DFT results

Within hybrid DFT (HSE06), GaCrV₃MoO₉ [P321] is found to have a computed electronic band gap of 2.1 eV.
Ag₁₆Cu₈SbO₄(PO₄)₇ [P1] was studied in hybrid DFT (HSE06), where its computed electronic band gap equals 1.4 eV.
Within hybrid DFT (HSE06), Sr₁₀Ca₂Al₁₄O₃₂Te [I4̄] is found to have a computed electronic band gap of 2.5 eV.
La₅Al₃Ge₃O₁₈ [P1̄] was studied in hybrid DFT (HSE06), where its computed electronic band gap equals 4.9 eV.
Mn₁₆O₄₈ICl₁₅ [Pm] was studied in HSE06+D3, where its computed electronic band gap equals 2.1 eV.
Li₂RhAs [F4̄3m] was studied in hybrid DFT (HSE06), where its computed electronic band gap equals 0.0 eV.
Within hybrid DFT (HSE06), CuAlS₂ (copper aluminum sulfide) [Pmc2₁] is found to have a computed electronic band gap of 3.0 eV. Measurements on CuAlS2 (I-42d) find a band gap of 3.49 eV (300 K, optical).
Ag₂₃InBAs₇S₃₂ [P1] was studied in r²SCANh, where its computed electronic band gap equals 1.3 eV.
Within DFT (r2SCAN), AgIrO3 [P-1] is found to have a computed electronic band gap of 0.0 eV.
Within DFT (PBEsol), ScAs (scandium arsenide) [P6₃/mmc] is found to have a computed electronic band gap of 0.0 eV. As measured, ScAs (Fm-3m) has a band gap of 0 eV (metallic, no gap).
Li₆InN₃ [P1̄] was studied in DFT (r2SCAN), where its computed electronic band gap equals 1.8 eV.
Within r²SCAN+rVV10, KIrTe₂ [R3̄m] is found to have a computed electronic band gap of 1.1 eV.
RbAlO₂ (rubidium aluminate) [Fd3̄m] was studied in GW (G0W0 from r²SCAN), where its computed electronic band gap equals 6.6 eV.
Within r²SCAN0, Hf₂TiO₆ [P2₁/c] is found to have a computed electronic band gap of 6.1 eV.
Within hybrid DFT (HSE06), Tl₄Y₇UCl₂₈ [P1] is found to have a computed electronic band gap of 2.5 eV.
Within G0W0 with spin-orbit coupling, La₃O₃(OH)Se [R3̄m] is found to have a computed electronic band gap of 4.2 eV.